First-principles data

MACE-MPA-0+D3(BJ) (machine-learned potential) run on Cd2SeTe in P-4m2 finished: average volume per atom = 31.8 Å³/atom
r2SCAN run on Cs2NaScF6 in Fm-3m (remark: doubtful) finished: electron band mass = 7.44 m₀
PET-MAD-S 1.6 (machine-learned potential) run on SrCo2ZrO6 in P4/mmm finished: average volume per atom = 10.1 Å³/atom
PBE run on cubic cesium lead fluoride, at 2 GPa finished: compression modulus = 48 GPa
PBE+SOC run on tungsten digermanide in I4/mmm, +1.5% uniaxial strain along [001], other dimensions held finished: average DOS within approximately ±0.2 eV of the Fermi level = 0.303 states/eV per atom, mean Fermi velocity ⟨v_F⟩ = 4.599 10⁵ m/s
PBE+D3(BJ) run on W3NbS4Te4 in P3m1, +1.2% biaxial strain in the (0001) plane finished: average volume per atom = 21.2 Å³/atom
PBE run on Lu4Ni9As5 in R-3m finished: lattice parameter along the a axis = 5.226 Å, c lattice constant = 34.23 Å
PBE+U run on Eu3NbB7 in Cmcm finished: formation energy = -0.07 eV/atom
r2SCAN run on LaNiGe2O7 in Cmme finished: maximum atom-resolved spin moment = 1.820 μB
PBEsol run on Pb2HfZrO6 in P4/mmm finished: average volume per atom = 14.1 Å³/atom
SevenNet-l3i5 (machine-learned potential) run on scandium aluminate in Cm, -2.4% uniaxial strain along [100] finished: average volume per atom = 10.9 Å³/atom [expt.: unstrained ScAlO3 (Pnma): volume 9.30 Å³/atom (283 K, diffraction)]
rSCAN run on K2CuSbBr6 in Fm-3m finished: calculated lowest direct bandgap = 1.644 eV